Compound  Symmetry  Case  observed  Functional  Remark  Result
La2LuTaO7  Cmmm  -  -  DFT (PBE)  -  theoretical energy gap 3.1 eV
HfMo$_3$N$_4$  P$\bar{3}$m1  under +6.75% shear between [1$\bar{1}$00] and [0001]  -  PET-MAD-S 1.6 (machine-learned potential)  -  strain-induced change in total energy 35.43 meV per atom; shearing stress (τ) 16.33 GPa
YCd3  Fm-3m  -  -  DFT (PBEsol)  -  incompressibility 69 GPa
BaSe (barium selenide)  Fm$\bar{3}$m  at the lattice parameters of BaTe  unstrained BaSe (phase not stated): band gap = 3.42 eV (2 K, indirect, X-Γ)  PBE0  -  theoretical energy gap 3.7 eV
In$_2$SeS  R3m  -  -  PBE+D3(BJ)  -  average volume per atom 28 Å³/atom
AgSbSe2  P3m1  -  -  DFT (PBEsol)  -  average volume per atom 29 Å³/atom
RhO2  -  sheet, +1% biaxial strain in its plane  -  DFT (PBEsol)  -  average nearest-neighbour interatomic distance 1.991 Å; separation of the outermost nuclei along the surface normal 1.800 Å; shortest bond length from O to its first coordination sphere 1.991 Å; first-shell O bond distance (max.) 1.991 Å
2H-gallium antimonide  -  -1% uniaxial deformation along [11$\bar{2}$0]  -  PW91  -  min. optical phonon freq. at Γ (imag. as negative) 39.37 cm-1
ZrO$_2$ (zirconia)  P4$_2$/nmc  (001)-plane biaxial strain: -1.2%  -  rigid-ion Morse (force field)  doubtful  min. optical phonon freq. at Γ (imag. as negative) 460.5 cm-1
CoNi$_3$Ge$_2$Si$_2$  P4mm  -  -  r2SCAN meta-GGA  -  electronic density of states near the Fermi level (within about 0.2 eV) 0.194 states/eV per atom
geikielite (magnesium titanate)  R$\bar{3}$  under 5 GPa pressure  -  DFT (PBEsol)  -  min. optical phonon freq. at Γ (imag. as negative) 230.7 cm-1
KYCo$_2$O$_6$  P4/mmm  -  -  DFT (PBEsol)  -  enthalpy of formation -1.7 eV/atom
TaMoN$_2$  P$\bar{6}$m2  -  -  DFT (PBE)  -  enthalpy of formation -0.9 eV/atom
ZrNb$_4$N$_5$  I4/mmm  -  -  PET-OMat-S (machine-learned potential)  without LO-TO splitting  highest phonon wavenumber at q = 0 (without LO–TO splitting) 568 cm-1
ScB$_2$N$_3$  P6$_3$/mmc  -  -  rev-vdW-DF2  -  electronic density of states near the Fermi level (within about 0.4 eV) 0.389 states/eV per atom
β-Si3N4  P63/m  -0.75% biaxial strain in the (0001) plane  unstrained Si3N4 (beta, P63/m): highest zone-centre phonon = 1045 cm⁻¹ (ceramic, 300 K, micro-Raman)  DFT (PBE)  without LO-TO splitting  highest phonon wavenumber at q = 0 (without LO–TO splitting) 1040 cm-1
Ti2HfCN2  I4/mmm  -4.5% uniaxial strain along [001]  -  MACE-MPA-0 (machine-learned potential)  -  average volume per atom 10 Å³/atom
SiO$_2$ (silica)  P6$_2$22  -  SiO2 (alpha quartz, P3121): formation enthalpy = -910.94 kJ/mol  PBEsol+D3(BJ)  -  enthalpy of formation -2.7 eV/atom
β-yttrium disilicate  C2/m  (100)-plane biaxial strain: -2%  -  SevenNet-l3i5 (machine-learned potential)  -  strain-induced change in total energy 6.420 meV per atom; average in-plane stress (tensile positive) -3.822 GPa
cubic gallium arsenide  -  (110)-plane biaxial strain: +2.4%  -  PET-MAD-S 1.6 (machine-learned potential)  -  strain-induced change in total energy 10.88 meV per atom; average in-plane stress (tensile positive) 3.112 GPa
Au$_3$InSb  P2/m  -  -  DFT (PBE)  -  average volume per atom 23 Å³/atom
PtSe  F$\bar{4}$3m  -  -  SCAN  doubtful: it includes the strain energy of another functional's geometry  enthalpy of formation 0.0 eV/atom
Si$_3$GeSn$_2$  Imm2  -  -  GFN1-xTB (tight binding)  -  VRH shear modulus G 24.53 GPa; Young's modulus (Voigt–Reuss–Hill average) 66.16 GPa; ν (Hill average) 0.349; Vickers hardness H$_V$ from an empirical formula 3.703 GPa; polycrystalline longitudinal elastic wave velocity v$_l$ 4.966 km s⁻¹; S-wave velocity of the polycrystalline material 2.393 km s⁻¹
Sc2TaNbO8  I-4  -3% biaxial strain in the (001) plane  -  r2SCAN meta-GGA  -  average in-plane stress (tensile positive) -15.57 GPa
Cu5Al3  P-6m2  -  -  EAM (force field)  without LO-TO splitting  highest phonon wavenumber at q = 0 (without LO–TO splitting) 313 cm-1
HfSnS$_2$Se$_2$  P3m1  +3% (0001) biaxial strain, out-of-plane dimension fixed  -  HSE06@PBE  -  theoretical energy gap 1.4 eV
Al6PAs2Sb3  Pm  -  -  DFT (PBE)  -  effective mass of electrons 0.18 mₑ
BVO$_4$  I$\bar{4}$  +1.6% uniaxial deformation along [110]  -  DFT (PBE)  -  theoretical direct gap E$_g$,dir 2.954 eV
Zr$_2$InC MAX phase  -  -1% uniaxial deformation along [0001]  -  r2SCAN meta-GGA  -  electronic density of states near the Fermi level (within about 0.2 eV) 0.272 states/eV per atom
Hf$_2$Ta$_3$NbC$_6$  Pm  (001)-plane biaxial strain: -3%  -  r2SCAN+SOC  -  electronic density of states near the Fermi level (within about 0.4 eV) 0.271 states/eV per atom
GaAlAs$_2$  P3m1  ordered, space group P3m1, 17% unlike pairs  -  r2SCAN+D3(BJ)  -  relative energy taking the P3m1 atomic ordering with 33% unlike-species pairs as zero -0.870 meV per atom
Sn$_3$Ge$_7$  R3m  -  -  SCAN  doubtful: it includes the strain energy of another functional's geometry  enthalpy of formation 0.1 eV/atom